{"compound": "RhCo", "space_group": "Amm2, no. 38", "method": "GGA-PBE", "electronic DOS g(E_F) [states/eV per atom]": 1.375, "spin polarisation near the Fermi level [%]": -14.43, "maximum local spin moment [μB]": 1.835}
{"compound": "ordered W0.5Mo0.5S2", "space_group": "Pmmn, no. 59", "system": "freestanding sheet, 1 layer", "method": "r²SCAN+rVV10", "calculated minimum direct energy gap [eV]": 1.860, "measured": "bulk W0.5Mo0.5S2 (alloy, P63/mmc): smallest direct gap = 1.85 eV (photoluminescence)"}
{"compound": "ordered Ge1.5Si1.5N4", "space_group": "Imm2, no. 44", "system": "germanium-site aluminum (Al_Ge) (4-fold site), 1 in 6", "method": "DFT-LDA", "remark": "doubtful: it includes the strain energy of another functional's geometry", "ΔE_sub [eV]": -0.70}
{"compound": "Sc", "space_group": "Fm-3m", "method": "GGA-PBE", "density of states within about 0.4 eV of the Fermi energy [states/eV per atom]": 1.907}
{"compound": "RuPt4", "space_group": "I4/mmm, no. 139", "system": "(110) surface, 3.9 Å film", "method": "GGA-PBEsol", "calculated electronic band gap [eV]": 0.00}
{"compound": "YLuGe2O7", "space_group": "C2", "method": "SevenNet-l3i5 (machine-learned potential)", "K_0 [GPa]": 125}
{"compound": "NbSSe", "system": "sheet", "method": "GGA-PBEsol", "remark": "doubtful", "density of states within about 0.4 eV of the Fermi energy [states/eV per atom]": 0.685}
{"compound": "CoB", "space_group": "Pnma, no. 62", "method": "vdW-DF-cx", "remark": "doubtful: it includes the strain energy of another functional's geometry", "ΔH_f [eV/atom]": -0.48}